AsBrCuGa [R3m, No. 160], (11-20) slab, 8.1 Å film
functional: DFT (PBE)
E_vac − E_VBM: 5.18 eV

ordered ScIn0.5Ga0.5O3 [P-3m1, No. 164], (10-10) slab, 11.7 Å film
functional: HSE06 hybrid DFT
E_vac − E_VBM: 6.33 eV

InS3Sb3Se3, ultrathin sheet
functional: rev-vdW-DF2
remark: doubtful
E_vac − E_VBM: 5.32 eV

ordered Mg0.5Zn0.5O [C2/m, No. 12], (0 1 0) slab, 6.0 Å film
functional: r2SCAN meta-GGA
E_vac − E_VBM: 5.06 eV

zincblende Si0.5Ge0.5, (1 1 0) slab, 4.0 Å film, hydrogen-capped
functional: HSE06 hybrid DFT
E_vac − E_VBM: 5.52 eV

ordered Mg0.5Zn0.5Br2, ultrathin sheet
functional: HSE03
E_vac − E_VBM: 7.82 eV

wakefieldite (yttrium orthovanadate), (1 1 0) slab, 7.5 Å film
functional: HSE06 hybrid DFT
E_vac − E_VBM: 8.54 eV

ordered Zn0.5Cd0.5Te [I-42d, No. 122], (1 1 0) slab, 8.9 Å film
functional: DFT (PBE)
E_vac − E_VBM: 5.23 eV

beryllium chloride [P-3m1, No. 164], ultrathin sheet, 2 layers
functional: HSE06 hybrid DFT
E_vac − E_VBM: 8.49 eV

CdSb-type zinc monoantimonide, (0 1 0) slab, 3.8 Å film
functional: WC
E_vac − E_VBM: 4.56 eV

ordered Ge0.5Si0.5O2 [C222_1, No. 20], (1 1 0) slab, 10.0 Å film
functional: PBE0@PBE
E_vac − E_VBM: 9.81 eV

AlIn5Se3Te3, ultrathin sheet
functional: DFT (PBEsol)
remark: doubtful
E_vac − E_VBM: 5.44 eV

ordered SrHf0.5Zr0.5O3 [P2_1/c, No. 14], (0 0 1) slab, 11.7 Å film
functional: r²SCAN+rVV10
E_vac − E_VBM: 6.04 eV

antimony selenide [Pnma, No. 62], ultrathin sheet, 2 layers
functional: PBEsol+D3
E_vac − E_VBM: 5.02 eV
measured: Sb2Se3 (orthorhombic, Pbnm setting, Pnma): ionisation energy 5.13 eV ((100) face, XPS valence band edge and secondary electron cut-off)

wurtzite GaP [P63mc], (10-10) surface, 6.7 Å film
functional: PBE+D3(BJ)
E_vac − E_VBM: 5.33 eV
measured: GaP (F-43m): ionisation energy 6.01 eV

yttrium niobate [P2/c, No. 13], (0 0 1) slab, 7.9 Å film
functional: r2SCAN meta-GGA
E_vac − E_VBM: 7.49 eV

zinc-blende ZnSe [F-43m], (110) surface, 15.9 Å film
functional: DFT-LDA
E_vac − E_VBM: 5.84 eV
measured: ionisation energy 6.82 eV ((110) face)

MoSSe [Imm2, No. 44], ultrathin sheet, 1 layer
functional: vdW-DF2
E_vac − E_VBM: 5.79 eV

Ge3Si2Sn [Imm2, No. 44], (0 1 0) slab, 12.1 Å film, hydrogen-capped
functional: r2SCAN meta-GGA
E_vac − E_VBM: 4.28 eV

Ge4S3Se5 [C2], (100) surface, 15.3 Å film
functional: PBE0@PBE
E_vac − E_VBM: 6.76 eV

magnesium oxide, (0 0 1) slab, 4.2 Å film
functional: DFT (PBEsol)
E_vac − E_VBM: 5.32 eV
measured: MgO (Fm-3m): ionisation energy 6.7 eV (MIES)

Bi2SeTe2, ultrathin sheet, under -1% of biaxial strain in its plane
functional: DFT (PBEsol)
E_vac − E_VBM: 5.31 eV

Si5C [I-4m2], (100) surface, 3.6 Å film, hydrogen-capped
functional: DFT (PBEsol)
E_vac − E_VBM: 4.30 eV

beta-manganese pyrovanadate, (1 1 0) slab, 15.3 Å film
functional: PBE+U
E_vac − E_VBM: 5.79 eV
measured: Mn2V2O7 (phase not stated): ionisation energy 5.5 eV (film, UPS)